DFT results

MoBr3 (Pmmn); PET-OMATPES (a learned potential that was trained on r²SCAN), at its own relaxed structure and not DFT's (remark: in space group P6_3/mcm); atomic volume 31 Å³/atom; vs observed: volume 28.70 Å³/atom (298 K, diffraction)
cubic SrTiO3; r2SCAN; heat of formation -3.5 eV per atom; vs observed: formation enthalpy -1684 kJ/mol, or -3.491 eV/atom (cubic)
CsCl-type ScAg; r²SCAN0; heat of formation -0.2 eV per atom; vs observed: formation enthalpy -52.5 kJ/mol, or -0.272 eV/atom
Fe2B2O5 (P-1); PBEsol; lattice parameter a 3.060 Å; lattice parameter b 6.474 Å; cell length c 8.816 Å; α 102.66 degrees; β angle 88.27 degrees; unit cell angle ∠(a, b) 94.43 degrees; vs observed: a = 3.231, b = 6.157, c = 9.355 Å (single crystal, single-crystal diffraction, on the paper's own axes)
YGG (Y3Ga5O12); HSEsol; bulk modulus 186 GPa; vs observed: bulk modulus 175 GPa (garnet, single crystal, from measured elastic constants, Brillouin scattering)
EuIrGe3 (I4mm); vdW-DF3-opt2; lattice parameter a 4.431 Å; cell length c 10.044 Å; vs observed: a = 4.43, c = 10.041 Å (tetragonal BaNiSn3-type, powder XRD)
half-Heusler HfCoSb (F-43m); HSE06+D3; heat of formation -0.7 eV per atom
HfAu (P4/nmm); r2SCAN; lattice parameter a 3.488 Å; cell length c 6.331 Å; vs observed: a = 3.46 Å (TiCu type (B11))
L10 FePt (P4/mmm); LAK; atomic volume 15 Å³/atom; vs observed: volume 13.70 Å³/atom (diffraction)
LiSn2As2 (R-3m); RPBE; heat of formation -0.2 eV per atom
Heusler Ni2MnSn (Fm-3m); r2SCAN; lattice parameter a 6.021 Å; vs observed: a = 6.046 Å (X-ray diffraction at room temperature)
skutterudite CoAs3 (Im-3); optB88-vdW; heat of formation -0.3 eV per atom
Bi4O3(BO3)2 (P21/c); PBE+D3; high-frequency dielectric constant ε∞ 5.52
pyrochlore Y2Ti2O7; optB86b-vdW; atomic volume 12 Å³/atom; vs observed: volume 11.70 Å³/atom (293 K, diffraction)
tetragonal USi2; r²SCAN+rVV10; atomic volume 19 Å³/atom; vs observed: volume 18.14 Å³/atom (diffraction)
alpha-GaF3; revTPSS; computed Eg (direct) 5.12 eV; vs observed: band gap 9.8 eV